## antiperovskite Cr3GaN in Pm-3m, -1.5% uniaxial strain along [111]
PET-OMAD-S (machine-learned potential) results
cell volume per atom: 10.7 Å3/atom

## WTaAs₂ in Pmm2, orthorhombic, biaxial ε_∥ = -3.6%, (100) plane
r²SCAN results
cell volume per atom: 16.1 Å3/atom

## rock-salt TiN in Fm-3m, +2% biaxial strain in the (110) plane
PET-OMAD-S (machine-learned potential) results
cell volume per atom: 9.5 Å3/atom
experiment: unstrained TiN (Fm-3m): volume 9.49 Å³/atom (diffraction)

## scheelite-type NaO₄I
MACE-MPA-0 (machine-learned potential) results
cell volume per atom: 16.0 Å3/atom
experiment: volume 14.18 Å³/atom (diffraction)

## WMgSr₂O₆ in Fm3̄m, cubic, biaxial ε_∥ = +3.6%, (001) plane
GGA-PBEsol results
cell volume per atom: 12.9 Å3/atom

## TaAlBa₂O₆ in Fm3̄m, cubic, relaxed from Fm-3m
MACE-MPA-0 (machine-learned potential) results
cell volume per atom: 13.0 Å3/atom

## ordered Ga₀.₈Al₀.₂As₀.₆Sb₀.₄ in Cm, monoclinic, biaxial ε_∥ = -0.8%, (001) plane
SevenNet-l3i5 (machine-learned potential) results
cell volume per atom: 25.8 Å3/atom

## AlGa₂P₃ in P3m1, trigonal
PET-OMat-S (machine-learned potential) results
cell volume per atom: 20.9 Å3/atom